Simulation summary

β-gallium sesquioxide, ε_biax = -0.75% in the (010) plane; MACE-MPA-0 (machine-learned potential); ΔE vs. the undeformed cell 1.177 meV per atom; direction-averaged in-plane stress σ_ip (positive for tension) -2.325 GPa
titanium tantalum vanadium oxide Ti2TaVO8 (space group Pmm2), +4.5% [100]/[001] shear strain; DFT (PBEsol); density of states N(E) averaged over approximately E_F ± 0.4 eV 0.305 states/eV per atom; spin polarisation in the vicinity of the Fermi level 51.24 %; maximum local spin moment 1.300 Bohr magnetons; ΔE vs. the undeformed cell 4.575 meV per atom; shear component of the stress tensor 1.902 GPa
zirconium(I) chloride, two-dimensional (2D) nanosheet, biaxial strain ε_∥ = +0.8%; r2SCAN meta-GGA (remark: without LO-TO splitting); highest optical phonon frequency at Γ 302 cm⁻¹
BaFe2HfO6 (space group P4/mmm); r2SCAN meta-GGA; unit cell dimension a 3.862 Å; unit-cell parameter c 7.586 Å; mass density 7.684 g/cm^3; average nearest-neighbor distance 2.045 Å
Y2Mg3Zn5 intermetallic (space group Amm2); DFT (PBEsol); density of states N(E) averaged over approximately E_F ± 0.2 eV 0.547 states/eV per atom
CaMg2Bi2 (space group P-3m1), on the lattice of CaMg2Sb2; DFT (PBE); G_VRH 25.23 GPa; Young's modulus (Voigt–Reuss–Hill average) 63.78 GPa; elastic stiffness coefficient c11 80.85 GPa; elastic stiffness coefficient c12 33.00 GPa; elastic stiffness coefficient c13 27.09 GPa
tantalum aluminum carbide Ta3AlC2 (space group P63/mmc), +2% strain along [0001], no Poisson relaxation; LAK; density of states N(E) averaged over approximately E_F ± 0.4 eV 0.157 states/eV per atom
lutetium orthotantalate (space group P2/c); DFT (PBE); calculated band gap E_g 4.3 eV
Ga3AlIn2N6 (space group P31m), -1.5% uniaxial strain along [1-100]; r2SCAN meta-GGA; electron effective mass m* 0.16 mₑ
calcium gold nitride Ca2AuN (space group Fm-3m), at 5 GPa; r2SCAN meta-GGA; atomic volume 18 A^3/atom [measured: Ca2AuN (Cmcm) at ambient pressure: volume 19.89 Å³/atom (diffraction)]
NiMn intermetallic (space group R-3m), ε_biax = -3% in the (0001) plane; DFT (PBE); density of states N(E) averaged over approximately E_F ± 0.2 eV 1.540 states/eV per atom; mean Fermi velocity ⟨v_F⟩ 2.988 10⁵ m/s
Sr4Co9In13 intermetallic (space group P-6m2); DFT (PBE); unit cell dimension a 12.04 Å; unit-cell parameter c 4.416 Å
Hg4SSeTe2 (space group Cm); DFT-LDA; calculated band gap E_g 0.0 eV
PbB2GeO6 (space group R-3), ε_biax = +3% in the (0001) plane; DFT (PBE); ΔE vs. the undeformed cell 16.15 meV per atom; direction-averaged in-plane stress σ_ip (positive for tension) 7.498 GPa
zirconium manganese telluride Zr6MnTe2 (space group P-62m), ε_biax = +3% in the (10-10) plane; HSE06 hybrid DFT; magnetic moment per atom 0.3 μ_B/atom
magnesium silicon diphosphide (space group R-3m); DFT (PBE); enthalpy of formation -0.2 eV per atom
L10 PtMn; WC (remark: doubtful: the run may have ended in a false, metastable or unconverged electronic or spin state); density of states N(E) averaged over approximately E_F ± 0.4 eV 0.632 states/eV per atom; maximum local spin moment 3.481 Bohr magnetons [measured: ordered moment 4.3 μB (for Mn, atomically ordered)]
Sn3S5Se (space group P3m1), ε_biax = -1.5% in the (0001) plane; DFT-LDA; atomic volume 22 A^3/atom
Hf2ZrSiO8 (space group Pm), on the lattice of Hf2ZrTiO8; DFT (PBEsol); average nearest-neighbor distance 1.900 Å; mean bond length between the Si site and its 7 nearest neighbours 2.058 Å
rutile tin(IV) oxide (space group P42/mnm), ε_biax = +1.5% in the (110) plane; r2SCAN meta-GGA; softest optical mode frequency at q = 0 (negative if unstable) 133.8 cm⁻¹
V2CN (space group P4/mmm); MACE-MPA-0 (machine-learned potential); atomic volume 9 A^3/atom
tantalum diboride (space group P6/mmm), fixed VB2 cell; r2SCAN meta-GGA; density of states N(E) averaged over approximately E_F ± 0.2 eV 0.225 states/eV per atom; mean Fermi velocity ⟨v_F⟩ 11.42 10⁵ m/s
MoZr5N6 (space group P-6m2); PET-OMAD-S (machine-learned potential); bulk modulus 245 GPa
rubidium chromium molybdenum oxide RbCrMo2O8 (space group P-3); PBE+U; unit cell dimension a 5.680 Å; unit-cell parameter c 7.855 Å
yttrium orthoniobate (space group I-4m2), ε_biax = +2.4% in the (100) plane; MACE-MPA-0 (machine-learned potential); ΔE vs. the undeformed cell 12.04 meV per atom; direction-averaged in-plane stress σ_ip (positive for tension) 4.987 GPa
boron monophosphide (space group P-6m2); rev-vdW-DF2 (remark: doubtful); directional harmonic mean hole mass ⟨1/m_h*⟩⁻¹ 0.229 mₑ
cubic perovskite barium metatitanate; GW (G0W0@LDA); calculated minimum direct band gap 3.258 eV [measured: band gap 3.41 eV (thermal gap from high-temperature equilibrium conductivity (above 600 C), conductivity minimum vs PO2)]
VSiC2 (space group P3m1); r2SCAN meta-GGA; calculated band gap E_g 0.0 eV
Al5P4As (space group Imm2); PBE+D3(BJ); enthalpy of formation -0.6 eV per atom
FePdAgIn (space group F-43m), at 4 GPa; PET-OMat-S (machine-learned potential) (remark: without LO-TO splitting); highest optical phonon frequency at Γ 177 cm⁻¹
SnSi3C4 (space group P3m1); DFT (PBEsol); calculated band gap E_g 1.0 eV
calcium zinc silicide CaZn2Si2 (space group P4/nmm); DFT (PBEsol); atomic volume 18 A^3/atom